Calculated properties

formula	space group	system	method	remark	result	expt.
InAs	P4/mmm	same cell size and shape as InSb	PBE+SOC	doubtful	mean carrier speed at the Fermi energy 9.961 10⁵ m/s	-
NiVAsO6	Cc	-	DFT (PBEsol)	-	magnetic moment per atom 0.22 μB per atom	-
Ge5Sn3	P3m1	-	GFN1-xTB (tight binding)	-	volume per atom 27.2 Å³ per atom	-
SnSiC2	P-4m2	+0.8% (001) biaxial strain	DFT (PBE)	-	strain perpendicular to the (001) plane -0.642 %	-
In2Se	I4/mmm	-	DFT (PBE)	-	calculated band gap 0.00 eV	-
Sc2InN3	P4/mmm	under uniaxial strain of +4.5% in the [001] direction	r2SCAN meta-GGA	-	strain energy per atom 17.19 meV/atom; uniaxial normal stress (compression negative) 9.628 GPa	-
BaSrZrSnO6	I-4	-	r2SCAN meta-GGA	-	calculated direct gap E_g,dir 4.401 eV	-
Co5Ge2Si3	P4/mmm	+2.25% biaxial strain parallel to (001), zero out-of-plane strain	DFT (PBEsol)	-	mean distance to the closest neighbouring atom 2.427 Å; smallest first-neighbour distance of silicon 2.367 Å; longest Si–X distance (X = first-shell neighbor) 2.442 Å	-
WMo3N2	Imm2	+3% (001) biaxial strain	DFT (PBE)	-	volume per atom 12.4 Å³ per atom	-
GeBiGaSe4	I-4m2	-	PET-OMat-S (machine-learned potential)	-	softest optical mode frequency at q = 0 (negative if unstable) -118.7 1/cm	-
Ta3VO10	Pm	-	r2SCAN meta-GGA	-	directional harmonic mean hole mass ⟨1/m_h*⟩⁻¹ 2.419 mₑ	-
Bi8Te9	R-3m	-2% (0001) biaxial strain	GFN1-xTB (tight binding)	-	volume per atom 30.5 Å³ per atom	unstrained Bi8Te9 (R-3m): volume 34.02 Å³/atom (diffraction)
Cu2Te	Fm-3m	-	DFT-LDA	doubtful	electronic density of states near the Fermi level (within about 0.2 eV) 0.065 states/eV per atom	-
2H-SiC	P6_3mc	-	DFT (PBE)	-	lattice parameter a 3.097 Å; c lattice constant 5.083 Å; density 3.155 g/cm3; mean distance to the closest neighbouring atom 1.896 Å	a = 3.08 Å (2H, approximate value), density 3.18 g/cm³ (α (2H), single crystal, whiskers)
Cs4GaVAs4	I222	-1.2% (010) biaxial strain	DFT (PBEsol)	-	electronic density of states near the Fermi level (within about 0.2 eV) 0.199 states/eV per atom; largest local magnetic moment (spin contribution) 0.069 μ_B; strain energy per atom 1.228 meV/atom; mean in-plane stress σ_∥ (positive = tensile) -0.482 GPa	-
NiBr2	R-3m	+0.8% biaxial strain in the (0001) plane	CHGNet 0.3.0+D3(BJ) (machine-learned potential)	-	volume per atom 22.2 Å³ per atom	unstrained NiBr2 (R-3m): volume 24.21 Å³/atom (diffraction)
BAlSb2	R3m	+0.5% (0001) biaxial strain	DFT (PBE)	-	strain energy per atom 0.500 meV/atom; mean in-plane stress σ_∥ (positive = tensile) 0.646 GPa	-
TaGe2Sb	P3m1	same cell size and shape as VGe2Sb	DFT-LDA	-	electronic density of states near the Fermi level (within about 0.4 eV) 0.553 states/eV per atom	-
Al3InSb4	Pm-3m	-	DFT (PBEsol)	-	electronic density of states near the Fermi level (within about 0.2 eV) 0.572 states/eV per atom	-
SiSn	P6_3mc	P63mc configuration 1 prior to optimization	r2SCAN meta-GGA	doubtful: it includes the strain energy of another functional's geometry	total energy with respect to the R3m structure 1.93 meV/atom	-
κ-Hf9Mo4Fe	-	-	DFT (PBE)	-	magnetic moment per atom 0.00 μB per atom	-
GeSn5	I-4m2	P = 1 GPa	DFT-LDA	-	calculated band gap 0.00 eV	-
Mg14AlSb	P-6m2	-	DFT (PBE)	-	density 2.258 g/cm3	-
Cs2GeCl3I3	R3m	+1.5% uniaxial strain along [0001]	DFT (PBE)	-	volume per atom 41.6 Å³ per atom	-
SrTi2SnS6	P4/mmm	-	PET-OMAD-S (machine-learned potential)	-	volume per atom 20.8 Å³ per atom	-
Cu6InBi	Pmm2	-1.5% (001) biaxial strain	DFT (PBE)	-	electronic density of states near the Fermi level (within about 0.2 eV) 0.301 states/eV per atom; strain energy per atom 2.460 meV/atom; mean in-plane stress σ_∥ (positive = tensile) -1.442 GPa	-
Mn2FePt3	Cmmm	on the lattice of Mn2FeNi3	DFT (PBE)	-	electronic density of states near the Fermi level (within about 0.2 eV) 1.076 states/eV per atom	-
MnFePtNi5	Pmmm	-	DFT (PBEsol)	-	magnetic moment per atom 1.22 μB per atom	-
MgTiO3	P4mm	-	DFT (PBE)	-	ε_s 12.1	MgTiO3 (R-3): static permittivity 17 (ceramic, at 5 GHz)
Sn3Ge3N8	Pm	-1% biaxial strain in the (001) plane	DFT-LDA	-	average electron effective mass 0.19 mₑ	-
Ga2AlPAs2	Pm	-	SevenNet-0 (machine-learned potential)	-	volume per atom 22.7 Å³ per atom	-
Pt2SeTe3	Pm	-	RPBE	doubtful: it includes the strain energy of another functional's geometry	formation energy per atom -0.33 eV per atom	-